Calculated properties

Calculations on Ni3Co5Si2Ge2 in Pmm2, orthorhombic with r²SCAN (remark: doubtful) yield a calculated E_gap of 0.0 eV.
Calculations on Al4Ga2PAs5 in P3m1, trigonal ([0001]–[1-100] shear strain: +1.2%) with HSE06@PBE yield a calculated E_gap of 1.8 eV.
Calculations on Sn4AsF4Cl in Cm (at 6 GPa) with rev-vdW-DF2 yield a calculated E_gap of 0.0 eV.
With PBE0@PBE, we obtain for ZnMg2O3 in I4/mmm, tetragonal a calculated E_gap of 5.1 eV.
Calculations on zinc metagermanate (ZnGeO3) in R3c, rhombohedral (lattice parameters set to ZnSnO3 values) with HSE06@PBE yield a calculated E_gap of 1.8 eV.
Calculations on Ga2AlAs3 in P3m1 (-2.25% biaxial strain in the (0001) plane, other dimensions held) with rSCAN yield a calculated E_gap of 1.5 eV.
With GW (G0W0 from PBEsol), we obtain for AlGa3O6 in Cm, monoclinic (ε_biax = +1% in the (100) plane) a calculated E_gap of 4.3 eV. Experiment gives Al0.5Ga1.5O3 (alloy, monoclinic beta, C2/m) a band gap of 5.15 eV (film, XPS energy loss onset).
With HSEsol, we obtain for zirconium dioxide (ZrO2) in P2_1/c, monoclinic (lattice parameters set to TiO2 values) a calculated E_gap of 5.8 eV. When unstrained ZrO2 (phase not stated) is measured, the band gap is 5.8 eV.
With PBE, we obtain for Sn2Ag3Cu3 in P4mm, tetragonal (ε_biax = -3% in the (001) plane) a calculated E_gap of 0.0 eV.
With LDA, we obtain for cadmium germanium nitride (CdGeN2) in P3m1, trigonal a calculated E_gap of 0.0 eV.
With HSE06@PBE, we obtain for GaSbCl3I3 in P3 a calculated E_gap of 2.5 eV.
With HSE03, we obtain for Ga2BiN3 in P3m1, trigonal a calculated E_gap of 0.2 eV.
With r²SCAN, we obtain for cementite-type Pd3P (uniaxial strain ∥ [010]: -1.6%) a calculated E_gap of 0.0 eV. Experiment gives unstrained Pd3P (Fe3C type, oP16, Pnma) a band gap of 0 eV (a metal, no gap).
Calculations on MoW6Ta in R-3m, rhombohedral ([0001]–[1-100] shear strain: +2.25%) with optB88-vdW yield a calculated E_gap of 0.0 eV.
Calculations on InBN2 in R-3m, rhombohedral with GW (G0W0 from PBE) yield a calculated E_gap of 0.6 eV.
Calculations on Cs4ZrSnI12 in R-3m (+2.25% biaxial strain in the (11-20) plane, other dimensions held) with PBE yield a calculated E_gap of 0.7 eV.